{"compound": "wurtzite InP", "method": "r2SCAN meta-GGA", "bulk modulus [GPa]": 68, "measured": "InP (cubic, F-43m): bulk modulus = 71 GPa"}
{"compound": "GaAlNP", "space_group": "No. 156", "method": "PET-OMat-S (machine-learned potential)", "modulus of rigidity (Hill average) [GPa]": 54.20, "Young's modulus E in the Hill approximation [GPa]": 137.4, "elastic constant C11 [GPa]": 165.8, "elastic constant C12 [GPa]": 55.28, "elastic constant C13 [GPa]": 53.69, "elastic constant C33 [GPa]": 242.3}
{"compound": "rock-salt ZnO", "space_group": "Fm-3m", "system": "+2% biaxial strain in the (111) plane, other dimensions held", "method": "DFT (PBE)", "average nearest-neighbor distance ⟨d_NN⟩ [Å]": 2.198, "min. O–1NN distance [Å]": 2.198, "longest O–neighbour distance in the first coordination sphere [Å]": 2.198}
{"compound": "Hf2ZrTiN4", "space_group": "Pmm2", "system": "+2% biaxial strain in the (001) plane, other dimensions held", "method": "DFT (PBE)", "average nearest-neighbor distance ⟨d_NN⟩ [Å]": 2.250, "min. N–1NN distance [Å]": 2.209, "longest N–neighbour distance in the first coordination sphere [Å]": 2.335}
{"compound": "Cu₂GaAl₂", "space_group": "No. 156", "method": "MACE-MPA-0 (machine-learned potential)", "volume per atom [A^3/atom]": 15.0}
{"compound": "GaAl2As3", "space_group": "P3m1", "method": "DFT-LDA", "volume per atom [A^3/atom]": 22.3}
{"compound": "La₂ScAlSe₆", "space_group": "No. 123", "method": "mBJ", "remark": "doubtful", "electron band mass [mₑ]": 4.83}
{"compound": "NaGe5", "space_group": "P-421m", "system": "+2% uniaxial strain along [110]", "method": "DFT-LDA", "calculated E_gap [eV]": 0.00}
{"compound": "ScInGaN₃", "space_group": "No. 44", "system": "ε_biax = -2.4% in the (001) plane", "method": "DFT (PBEsol)", "ε(0)": 12.3}
{"compound": "LaB₆", "space_group": "No. 221", "system": "uniaxial strain ∥ [001]: +1.5%", "method": "r2SCAN meta-GGA", "electronic DOS in a window of about ±0.2 eV centered on the Fermi energy [states/eV per atom]": 0.126, "strain energy per atom [meV atom⁻¹]": 3.353, "uniaxial stress (tension positive) [GPa]": 7.081}
{"compound": "SnSiO₄", "space_group": "No. 65", "system": "+1.5% biaxial strain in (010), no Poisson relaxation", "method": "DFT (PBEsol)", "remark": "without LO-TO splitting", "maximum zone-center phonon frequency (no LO-TO splitting) [cm-1]": 794}
{"compound": "PtSi", "space_group": "No. 59", "method": "DFT (PBEsol)", "volume per atom [A^3/atom]": 14.3, "measured": "PtSi (Pnma): volume = 14.95 Å³/atom (diffraction)"}
{"compound": "1T-SnSe₂", "method": "rev-vdW-DF2", "lowest zone-centre optic mode frequency (negative when imaginary) [cm-1]": 119.7}
{"compound": "Na2PbSn", "space_group": "P63/mmc", "method": "DFT (PBEsol)", "ρ [g/cm3]": 5.126, "average nearest-neighbor distance ⟨d_NN⟩ [Å]": 3.149, "lattice parameter a [Å]": 5.362, "cell parameter along the c axis [Å]": 9.677, "mean distance between the lead site and the 3 closest atoms [Å]": 3.096}
{"compound": "GdRhIn₅", "space_group": "No. 123", "method": "LAK", "magnetization M [Bohr magnetons per atom]": 1.01}
{"compound": "Cd2SeTe", "space_group": "R3m", "system": "+2% biaxial strain in the (0001) plane", "method": "Stillinger-Weber (force field)", "strain energy per atom [meV atom⁻¹]": 7.061, "average in-plane stress (tensile positive) [GPa]": 1.806}